First-principles data

La4BiSbSe2 in P2/m by PBEsol → V/N 30.8 Å3/atom
SnNbMoS₆ in P3m1, #156 by r²SCAN+rVV10 → V/N 20.1 Å3/atom
MnCo in Pm3̄m, #221, [001] axis strained uniaxially by +3% by PBEsol → V/N 11.2 Å3/atom
Mo5Ni2 in C2/m, at 9 GPa by PBEsol → V/N 13.6 Å3/atom
W2Si in P-31m by r2SCAN → V/N 17.7 Å3/atom
In₂Pb in Fm3̄m, #225 by PET-MAD-S 1.6 (machine-learned potential) → V/N 33.0 Å3/atom
Ga2GeO in I-42d by r2SCAN → V/N 17.0 Å3/atom
MoGe2 in P6222, +0.75% biaxial strain in the (0001) plane by PET-OMAD-S (machine-learned potential) → V/N 14.9 Å3/atom; vs lab value: unstrained MoGe2 (Pnma): volume 15.65 Å³/atom (diffraction)
NbCoCu₄ in F4̄3m, #216 by HSE06 → V/N 12.4 Å3/atom
La₂PdCu in P4/mmm, #123 by MS-PBEl → V/N 24.3 Å3/atom
CaInAlSe₄ in I4̄, #82 by r2SCAN → V/N 29.3 Å3/atom
chalcopyrite CdSiAs₂ by PET-OMAD-S (machine-learned potential) → V/N 23.7 Å3/atom